Crystal, Symmetry, Functional, Atomic volume [Å3/atom], measured
LaCuO3, R-3c, DFT-PBEsol, 11.3, volume = 11.54 Å³/atom (diffraction)
TiY2SiO7, Cm, DFT-r2SCAN, 13.9, -
BiHf2P, P6_3/mmc, DFT-r2SCAN, 21.3, -
Co2FeTi, Fm-3m, DFT-r2SCAN, 12.3, -
Tl3CdTb2, Cmmm, DFT-r2SCAN, 26.1, -
CrNbO4 (chromium niobate), Cmmm, DFT-r2SCAN, 10.8, -
Cd2SbI, I-42d, DFT-r2SCAN, 38.1, -
RuThP, I4_1md, DFT-r2SCAN, 19.8, -